| crystal | space group | case | functional | remark | ω_max(Γ) [cm^-1] | experimental value |
|---|---|---|---|---|---|---|
| hafnium trialuminide (HfAl3) | Pm-3m | under 12 GPa | MACE-MPA-0 (machine-learned potential) | without LO-TO splitting | 370 | - |
| Cs3Bi2Br9 | P-3m1 | -1.5% biaxial strain in the (0001) plane | PBEsol | without LO-TO splitting | 190 | unstrained Cs3Bi2Br9 (vacancy-ordered layered perovskite, P-3m1): highest zone-centre phonon 190 cm⁻¹ (300 K, Raman spectroscopy) |
| CSi9 | Imm2 | - | PET-OMAD-S (machine-learned potential) | without LO-TO splitting | 720 | - |
| Rh-Hf compound RhHf | Pm-3m | - | HSE06 | without LO-TO splitting | 136 | - |
| Sr-Ca-Zn compound SrCa2Zn | P4/mmm | - | HSE06 | without LO-TO splitting | 147 | - |
| InCuHgSiS4 | I-4 | - | PET-MAD-S 1.6 (machine-learned potential) | without LO-TO splitting | 508 | - |
| GaAl3N3Sb | Cm | - | r2SCAN | without LO-TO splitting | 856 | - |
| CuPO2 | I-42d | with the lattice vectors of CuBO2 | MACE-MPA-0 (machine-learned potential) | without LO-TO splitting | 717 | - |
| Sc-Zn-Al compound Sc2ZnAl | P4/mmm | +3% (110) biaxial strain, out-of-plane dimension fixed | r2SCAN | without LO-TO splitting | 259 | - |
| Ba2CaScSb2 (barium calcium scandium antimonide) | P-4m2 | - | optB88-vdW | without LO-TO splitting | 198 | - |
| In2Al3P4Sb | R3m | +2% biaxial strain in the (11-20) plane | PET-OMat-S (machine-learned potential) | without LO-TO splitting | 408 | - |
| CsK2I3 (cesium potassium iodide) | P-3m1 | - | HSE06 | without LO-TO splitting | 119 | - |
| Ba2AgAs | R-3m | - | PET-OMAD-S (machine-learned potential) | without LO-TO splitting | 129 | - |
| Ta-V-Ga compound TaVGa | Imma | +1% (100) biaxial strain, out-of-plane dimension fixed | MACE-MPA-0 (machine-learned potential) | without LO-TO splitting | 275 | - |
| Nb-Mn-V-Pt compound Nb2MnVPt4 | Cmmm | - | r2SCAN | without LO-TO splitting | 243 | - |
| Mn-Fe-Al compound MnFeAl2 | Fm-3m | - | PBEsol | without LO-TO splitting | 353 | - |
| Heusler NbRu2Al | - | (001)-plane biaxial strain: +0.5% | r2SCAN | without LO-TO splitting | 307 | - |
| EuMn2P2 (europium manganese phosphide) | P-3m1 | - | PBEsol | without LO-TO splitting | 400 | - |
| TlCl2Br | Cm | at 3 GPa | SevenNet-l3i5+D3(BJ) (machine-learned potential) | without LO-TO splitting | 240 | - |
| Mg2HgBN3 | P63/mmc | - | PET-OMat-S (machine-learned potential) | without LO-TO splitting | 1761 | - |
| zinc-blende magnesium selenide | - | (001)-plane biaxial strain: -1.5% | PBEsol | without LO-TO splitting | 278 | - |
| V-Ru compound VRu2 | Immm | with the lattice vectors of VNi2 | MACE-MPA-0 (machine-learned potential) | without LO-TO splitting | 329 | - |
| calcium trisulfide (CaS3) | Aea2 | (001)-plane biaxial strain: -2.25% | GAM | without LO-TO splitting | 542 | - |
| Ca2PtGaO6 (calcium platinum gallium oxide) | R-3 | under 16 GPa | MACE-MPA-0 (machine-learned potential) | without LO-TO splitting | 757 | - |
| ordered BaHf0.5Zr0.5O3 | Fm-3m | (001)-plane biaxial strain: -3% | BEEF-vdW | without LO-TO splitting | 853 | - |
| ZrSn2S2Se4 | P-3m1 | - | r²SCAN+rVV10 | without LO-TO splitting | 327 | - |
| Mg2ZnC3N6 | C2/m | under 16 GPa | r2SCAN | without LO-TO splitting | 2212 | - |
| Mg2SiO4 | I-42d | - | r2SCAN | without LO-TO splitting | 948 | Mg2SiO4 (Fd-3m): highest zone-centre phonon 834 cm⁻¹ (Raman) |
| GeSb2SeTe3 | R3m | - | LDA | without LO-TO splitting | 185 | - |
| CsHF | C2/m | at 3 GPa | r2SCAN | without LO-TO splitting | 4161 | - |
| Ga3Al2Bi3Sb2 (gallium aluminum bismuth antimonide) | C2 | (001)-plane biaxial strain: +0.8% | r2SCAN | without LO-TO splitting | 293 | - |
| Sr2ZnO3 (strontium zinc oxide) | Immm | - | HSE06 | without LO-TO splitting | 539 | - |